DFT results

According to PBEsol, the (111) surface of Ba2OsH6 [Fm-3m] (18.4 Å film) has an ionisation energy of 2.71 eV. At the r2SCAN level, Ba substituting for La (8-fold site) in La4IrO7 [C2/m] (1 in 12) shows a lattice parameter a of 13.81 Å, a unit cell dimension b of 3.907 Å, a unit-cell parameter c of 9.615 Å, an average distance from the dopant site to its 8 nearest neighbors of 2.763 Å and a change in cell volume per atom of 2.029 %. According to HSE12s, a neutral vacant gallium site (5-fold site) in LaRhGa6 intermetallic [P4/mmm, no. 123] (cell size N_atoms = 32) has a D(E) averaged from about 0.4 eV below to about 0.4 eV above EF of 0.298 states/eV per atom. According to HSE06, Sr6MgAg [I4/mmm] has a D(E) averaged from about 0.2 eV below to about 0.2 eV above EF of 0.928 states/eV per atom. At the r2SCAN+D3(BJ)-ATM level, ordered Hf0.5Zr0.5NbN2 (11-20) [P3m1, no. 156] (t_film = 7.6 Å) shows a calculated band gap Eg of 0.00 eV. According to PET-OMat-S (machine-learned potential), a neutral Al-on-Ga antisite (site 3 of 3) in GaAlPSb [P3m1] (48-atom cell, from the pure elements) has a formation energy of -0.09 eV. According to LDA, a (110) slab of TiMnIrZn intermetallic [F-43m, no. 216] (t_film = 8.5 Å) (remark: doubtful: it includes the strain energy of another functional's geometry) has a surface energy of 2.20 J m⁻². According to HSE06, a (010) slab of Ca2CdSb2 (calcium cadmium antimonide) [Pnma, no. 62] (t_film = 9.2 Å) has a calculated direct gap Eg,dir of 1.050 eV. At the r2SCAN+D4 level, the neutral hydrogen self-interstitial in BeH2 (beryllium hydride) [I-42d, no. 122] (Be-rich limit, 48-atom supercell) (remark: doubtful: it includes the strain energy of another functional's geometry) shows a formation energy of 2.79 eV. Experimentally, ErPd2Sn (Fm-3m) has a volume of 18.73 Å³/atom (diffraction). According to PBEsol, Heusler ErPd2Sn has a volume of 18.6 Å³/atom. According to HSE06, a (100) thin film of ordered W0.5Mo0.5 (roughly 8 Å in thickness, outermost Mo sites occupied by Ru) has a calculated band gap Eg of 0.00 eV. According to PBEsol, SrAu11Cu [P-1] (remark: doubtful) has a D(E) averaged from about 0.4 eV below to about 0.4 eV above EF of 0.262 states/eV per atom.